Simulation summary

Al₃As₂Sb (I4̄m2) by PBE -> directional harmonic mean hole mass ⟨1/m_h*⟩⁻¹ 0.195 mₑ, Hill shear modulus 35.16 GPa, modulus of elasticity (Hill average) 88.29 GPa, elastic constant C11 114.0 GPa, elastic constant C12 23.22 GPa
ZrSiC₂ (P6₃mc) by PET-MAD-S 1.6 (machine-learned potential) -> formation energy per atom -0.11 eV per atom
AgPb₄O₄Cl, nanosheet, strained -0.5% along both in-plane axes by HSE06 -> electron affinity 2.51 eV
LiPbTiH6 (F-43m), +1% biaxial strain in the (001) plane by PBE -> magnetic moment per atom 0.06 Bohr magnetons per atom
InAlSeTe₂ (R3m) by rVV10 -> V/N 28.6 Å^3/atom
wurtzite BN by PBEsol -> cell length a 2.542 angstrom, unit-cell parameter c 4.205 angstrom, theoretical density 3.501 g cm⁻³, mean nearest-neighbor separation 1.560 angstrom, shortest bond length from B to its first coordination sphere 1.560 angstrom, longest B–neighbour distance in the first coordination sphere 1.575 angstrom [lab value: a = 2.55 Å (wurtzite, 300 K), density 3.48 g/cm³ (wurtzite, 300 K)]
Sc₅GaN₆ (C2/m) by vdW-DF2 -> calculated direct band gap 0.584 eV
KMnAs (P4/nmm), in the KMnSb lattice by PBEsol -> magnetic moment per atom 0.00 Bohr magnetons per atom
Ba₂Sn (Pnma) by HSE06 -> calculated E_g 0.36 eV
Ni₇Al₂Sn₂ (P6̄m2) by PET-OMat-S (machine-learned potential) -> Hill shear modulus 41.23 GPa, modulus of elasticity (Hill average) 112.9 GPa, elastic constant C11 237.8 GPa, elastic constant C12 142.4 GPa, elastic constant C13 70.24 GPa, elastic constant C33 261.0 GPa
Cu₂AlGaO₄ (P3̄m1) by SevenNet-0 (machine-learned potential) -> formation energy per atom -1.73 eV per atom
ZrTi2FeNi2 (P21/m), -1% biaxial strain in the (001) plane by PET-OMAD-S (machine-learned potential) -> V/N 13.9 Å^3/atom
InGaNAs (P3m1) by PET-OMat-S (machine-learned potential) -> formation energy per atom -0.10 eV per atom
BaAl2HfO6 (Imm2) by MACE-MPA-0 (machine-learned potential) -> softest optical mode frequency at q = 0 (negative if unstable) -178.9 1/cm
SiGeO₄ (I4̄m2) by PBE -> bulk modulus B 200 GPa
CuAu-ordered GaAlAs₂ (P4̄m2) by LDA (remark: doubtful) -> average ε_∞ 11.48
antifluorite Li₂Te by GW (G0W0@PBE) -> calculated direct band gap 4.518 eV
CuAu-ordered Ga2SbAs (P-4m2), +0.8% biaxial strain in the (110) plane by PBE (remark: without LO-TO splitting) -> highest-frequency Γ mode without LO–TO splitting 230 1/cm
Sb₃S₄ (P6₃/m) by SevenNet-l3i5 (machine-learned potential) -> V/N 26.1 Å^3/atom
SiO₂ (P6₄22), ε_biax = +1.6% in the (0001) plane, all other strains zero by PBEsol -> E(ε) − E(0) 5.680 meV atom⁻¹, average of the two in-plane principal stresses (tension taken as positive) 4.401 GPa
NiAs-type CrSb (P63/mmc) by PBE -> magnetic moment per atom 1.40 Bohr magnetons per atom
InGaAl₂AsP₂Sb (Pm), +2.25% [001]/[010] shear strain by HSE06@PBE -> calculated E_g 0.93 eV
monoclinic K₂SnCl₆, biaxially strained by +0.8% in the (010) plane by HSE06@PBE -> calculated direct band gap 4.242 eV
Cd2AsCl (P3m1) by PBEsol+D3(BJ) -> V/N 27.0 Å^3/atom
Pb₃SnRu₂O₉ (P4/mmm) by PBEsol -> mean density of states in a window of roughly ±0.4 eV centred on E_F 0.386 states/eV per atom, spin polarization near E_F -15.31 %, maximum local spin moment 1.205 μ_B
TiVMn (Imma) by LDA (VWN) -> mean density of states in a window of roughly ±0.2 eV centred on E_F 0.641 states/eV per atom
Sr2FeVO6 (P4/mmm), at 4 GPa by PBEsol -> magnetic moment per atom 0.29 Bohr magnetons per atom
IrPtSi2 (Pmn21), -0.75% uniaxial strain along [010] by PET-OMat-S (machine-learned potential) -> V/N 14.8 Å^3/atom
AlCl₃ (C2/m), uniaxial [010] strain of +1% by PBE+D3(BJ) -> cell length a 5.918 angstrom, unit cell dimension b 10.38 angstrom, unit-cell parameter c 6.165 angstrom, theoretical density 2.459 g cm⁻³, mean nearest-neighbor separation 2.328 angstrom, shortest bond length from Cl to its first coordination sphere 2.325 angstrom [lab value: AlCl3 (C2/m): a = 5.914, b = 10.234, c = 6.148 Å (diffraction structure refinement, on the paper's own axes); unstrained AlCl3 (C2/m): density 2.4 g/cm³ (293 K, from specific gravity)]
Hf₂VC₃ (C2/m), uniaxial [010] strain of -1% by PBE -> mean density of states in a window of roughly ±0.4 eV centred on E_F 0.371 states/eV per atom, E(ε) − E(0) 1.558 meV atom⁻¹, uniaxial stress (tension positive) -4.450 GPa
zinc-blende PbS by GW (G0W0@PBE) -> calculated direct band gap 1.752 eV [lab value: PbS (rocksalt, Fm-3m): smallest direct gap 0.41 eV (300 K)]
K₂NiO₂ (I4/mmm) by PBEsol -> theoretical density 2.892 g cm⁻³, mean nearest-neighbor separation 2.093 angstrom, cell length a 3.918 angstrom, unit-cell parameter c 12.63 angstrom, average distance from the K site to its 5 nearest neighbors 2.766 angstrom [lab value: a = 3.953, c = 12.853 Å]